Simulation summary

## TiNbCo4Al2 (R-3m)
DFT-r2SCAN results
largest atomic moment: 1.06 μB
magnetisation: 0.35 T
size of the spin polarisation at Fermi level: 100 %
lead of parallel spins over the best other order: 13 meV per magnetic atom

## LiZnFe2O4 (I-4m2)
DFT-r2SCAN results
largest atomic moment: 3.70 μB
magnetisation: 0.00 T
lead of parallel spins over the best other order: -61 meV per magnetic atom

## Gd3Mg5Tl4 (P2/m)
DFT-r2SCAN results
largest atomic moment: 7.29 μB
magnetisation: 0.00 T
size of the spin polarisation at Fermi level: 0.0 %
lead of parallel spins over the best other order: -30.5 meV per magnetic atom

## double perovskite Sr2ZnIrO6 (P21/c)
DFT-r2SCAN results
largest atomic moment: 1.14 μB
magnetisation: 0.00 T
lead of parallel spins over the best other order: -42 meV per magnetic atom

## Ti5Bi3 (P63/mcm)
DFT-PBEsol results
remark: the magnetic order is undecided
largest atomic moment: 0.29 μB
magnetisation: 0.08 T
size of the spin polarisation at Fermi level: 15 %
lead of parallel spins over the best other order: 2 meV per magnetic atom

## Sc4RhCd (F-43m)
DFT-r2SCAN results
remark: the magnetic order is undecided
largest atomic moment: 0.08 μB
magnetisation: 0.05 T
size of the spin polarisation at Fermi level: 28 %

## ZrFe4Al (F-43m)
DFT-r2SCAN results
largest atomic moment: 2.30 μB
magnetisation: 1.07 T
size of the spin polarisation at Fermi level: 23 %
lead of parallel spins over the best other order: 72.4 meV per magnetic atom

## LiVF3 (P6322)
r2SCAN+U results
largest atomic moment: 2.31 μB
magnetisation: 0.67 T
lead of parallel spins over the best other order: 1.1 meV per magnetic atom

## NaFe(SeO4)2 (C2/m)
r2SCAN+U results
largest atomic moment: 4.02 μB
magnetisation: 0.00 T
lead of parallel spins over the best other order: -8 meV per magnetic atom

## NaFe2As2 (I4/mmm)
DFT-r2SCAN results
largest atomic moment: 2.88 μB
magnetisation: 0.00 T
size of the spin polarisation at Fermi level: 0.0 %
lead of parallel spins over the best other order: -202 meV per magnetic atom

## BaCo12B6 (R-3m)
DFT-r2SCAN results
largest atomic moment: 1.36 μB
magnetisation: 0.61 T
size of the spin polarisation at Fermi level: 9 %
lead of parallel spins over the best other order: 39 meV per magnetic atom

## ZrMoF6 (Fm-3m)
DFT-r2SCAN results
largest atomic moment: 1.45 μB
magnetisation: 0.16 T
size of the spin polarisation at Fermi level: 100 %
lead of parallel spins over the best other order: 141 meV per magnetic atom

## YFeCoH6 (R3m)
DFT-r2SCAN results
largest atomic moment: 1.78 μB
magnetisation: 0.00 T
lead of parallel spins over the best other order: -24 meV per magnetic atom

## KCoO2 (Pna21)
DFT-r2SCAN results
largest atomic moment: 2.53 μB
magnetisation: 0.00 T
lead of parallel spins over the best other order: -284 meV per magnetic atom

## TlCr(SO4)2 (P-3m1)
DFT-r2SCAN results
largest atomic moment: 2.38 μB
magnetisation: 0.00 T
lead of parallel spins over the best other order: -14.7 meV per magnetic atom

## VOF (Pmmn)
r2SCAN+rVV10 results
largest atomic moment: 1.51 μB
magnetisation: 0.00 T
lead of parallel spins over the best other order: -3.5 meV per magnetic atom

## K2NaCrO4 (I-4)
r2SCAN+U results
largest atomic moment: 0.77 μB
magnetisation: 0.00 T
lead of parallel spins over the best other order: -1 meV per magnetic atom

## Fe3NiAs4 (Pm)
DFT-r2SCAN results
largest atomic moment: 2.16 μB
magnetisation: 0.19 T
size of the spin polarisation at Fermi level: 55 %

## CrVO2 (P2/c)
r2SCAN+U results
remark: the magnetic order is undecided
largest atomic moment: 3.03 μB
magnetisation: 0.49 T
lead of parallel spins over the best other order: -163 meV per magnetic atom

## Mn2FeNbO6 (R3)
r2SCAN+U results
largest atomic moment: 4.18 μB
magnetisation: 0.00 T
lead of parallel spins over the best other order: -70 meV per magnetic atom

## Na3MnThCl9 (R-3)
r2SCAN+U+rVV10 results
remark: the magnetic order is undecided
largest atomic moment: 4.50 μB
magnetisation: 0.16 T
lead of parallel spins over the best other order: 0.0 meV per magnetic atom

## MnBe5P4 (I-4)
r2SCAN+rVV10 results
largest atomic moment: 3.50 μB
magnetisation: 0.00 T
lead of parallel spins over the best other order: -100 meV per magnetic atom

## RhF6 (Im-3m)
DFT-r2SCAN results
largest atomic moment: 1.34 μB
magnetisation: 0.00 T
lead of parallel spins over the best other order: -1 meV per magnetic atom

## LiFe2F6 (R3)
DFT-r2SCAN results
largest atomic moment: 3.74 μB
magnetisation: 0.00 T
size of the spin polarisation at Fermi level: 0.0 %

## Mn5(SO4)6 (P-1)
DFT-r2SCAN results
largest atomic moment: 4.32 μB
magnetisation: 0.34 T

## Cr2GaN MAX phase
r2SCAN+rVV10 results
largest atomic moment: 2.17 μB
magnetisation: 0.00 T
size of the spin polarisation at Fermi level: 0.0 %
lead of parallel spins over the best other order: -159 meV per magnetic atom
experiment: ordered moment = 1.56 μB (for Cr, 6 K, neutron powder diffraction)

## GdRhF6 (R-3)
DFT-PBE results
largest atomic moment: 6.78 μB
magnetisation: 0.59 T
lead of parallel spins over the best other order: 0.0 meV per magnetic atom

## MnNbBr6 (P-31m)
r2SCAN+U+rVV10 results
remark: the magnetic order is undecided
largest atomic moment: 4.48 μB
magnetisation: 0.20 T
lead of parallel spins over the best other order: 0.0 meV per magnetic atom

## FeAlF6 (Fm-3m)
r2SCAN+U results
largest atomic moment: 4.14 μB
magnetisation: 0.00 T
lead of parallel spins over the best other order: -4 meV per magnetic atom

## K2TlFe3O6 (P1)
DFT-r2SCAN results
largest atomic moment: 3.56 μB
magnetisation: 0.00 T
lead of parallel spins over the best other order: -372 meV per magnetic atom

## Ni5Rh4Pt (I41/a)
DFT-r2SCAN results
largest atomic moment: 0.99 μB
magnetisation: 0.79 T
size of the spin polarisation at Fermi level: 53 %
lead of parallel spins over the best other order: 36 meV per magnetic atom

## YGa (I41/amd)
DFT-r2SCAN results
largest atomic moment: 0.09 μB
magnetisation: 0.06 T
size of the spin polarisation at Fermi level: 46 %
lead of parallel spins over the best other order: 16 meV per magnetic atom